Compound  Symmetry  Case  Functional  Result  measured
ZrCu4Zn  F-43m  -  r2SCAN  length of lattice vector a 6.878 Å  -
cubic AlO6Sr2Zr  Fm-3m, #225  molybdenum replacing zirconium, substitution level 1/4  r2SCAN  length of lattice vector a 7.880 Å; average bond length at the dopant site (6 nearest neighbors) 1.920 Å; ΔV/V (per-atom volumes) -1.946 %  -
triclinic AgF6Ti  P-1, #2  -  r2SCAN  length of lattice vector a 5.068 Å; b-axis lattice constant 5.205 Å; unit-cell edge length c 5.504 Å  a = 5.16, b = 5.161, c = 5.675 Å (powder, on the paper's own axes)
Ca6MgGa  I4/mmm  -  r2SCAN  length of lattice vector a 5.414 Å; unit-cell edge length c 19.05 Å  -
delafossite AlCuO2  R-3m, #166  nickel replacing aluminum, substitution level 1/7  r2SCAN  length of lattice vector a 2.864 Å; unit-cell edge length c 16.90 Å; average bond length at the dopant site (6 nearest neighbors) 2.011 Å; ΔV/V (per-atom volumes) 1.034 %  -
rock-salt HfC  Fm-3m  Sr substituting for Hf, 1 in 16  r2SCAN  length of lattice vector a 4.676 Å; average bond length at the dopant site (6 nearest neighbors) 2.470 Å; ΔV/V (per-atom volumes) 2.717 %  -
orthorhombic MgO4Se  Pnma, #62  zinc replacing magnesium, substitution level 1/8  HSE06  length of lattice vector a 9.029 Å; b-axis lattice constant 6.787 Å; unit-cell edge length c 4.951 Å; average bond length at the dopant site (6 nearest neighbors) 2.146 Å; ΔV/V (per-atom volumes) 0.224 %  -
rhombohedral Ca4IrO6  R-3c, #167  magnesium replacing calcium (6-fold site), substitution level 1/16  r2SCAN  length of lattice vector a 9.321 Å; unit-cell edge length c 11.11 Å; average bond length at the dopant site (6 nearest neighbors) 2.168 Å; ΔV/V (per-atom volumes) -1.258 %  -
wurtzite GaP  P63mc  Bi substituting for Ga, 4.17% Bi  HSE06  length of lattice vector a 3.886 Å; unit-cell edge length c 6.373 Å; average bond length at the dopant site (4 nearest neighbors) 2.709 Å; ΔV/V (per-atom volumes) 2.099 %  -
tetragonal Ag3AlGa2Se6  I-4, #82  -  r2SCAN  length of lattice vector a 6.013 Å; unit-cell edge length c 32.90 Å  -
monoclinic As2BiLa4Te  P2/m, #10  -  r2SCAN  length of lattice vector a 7.774 Å; b-axis lattice constant 4.492 Å; unit-cell edge length c 7.882 Å; crystallographic density D_x 6.655 g/cc; mean NN distance 3.142 Å; average nearest-neighbor distance around As (CN = 6) 3.099 Å  -
Ti2Co3Ni  R-3m  Mo substituting for Ti, 1 in 8  r2SCAN  length of lattice vector a 4.660 Å; unit-cell edge length c 11.91 Å; average bond length at the dopant site (16 nearest neighbors) 2.795 Å; ΔV/V (per-atom volumes) 4.112 %  -
MoNiRu  -  thin (010)-oriented layer, with a thickness of about 8 Å, orientation given in the ordered crystal's own axes  PBEsol  length of lattice vector a 4.593 Å; b-axis lattice constant 4.607 Å; mean NN distance 2.507 Å; vertical distance between the top and bottom atoms 6.229 Å  -
tetragonal GeS2  I-42d, #122  rhenium replacing germanium, substitution level 1/10  r2SCAN  length of lattice vector a 5.646 Å; unit-cell edge length c 9.176 Å; average bond length at the dopant site (4 nearest neighbors) 2.224 Å; ΔV/V (per-atom volumes) 1.101 %  -
monoclinic Cd2HgMg3Te6  Cm, #8  -  HSE06  length of lattice vector a 17.03 Å; b-axis lattice constant 4.610 Å; unit-cell edge length c 10.95 Å; crystallographic density D_x 5.066 g/cc; mean NN distance 2.810 Å; conventional-cell β 105.5 °  -
Cd3Zn2SeTe4  R3m  -  r2SCAN  length of lattice vector a 4.446 Å; unit-cell edge length c 54.73 Å  -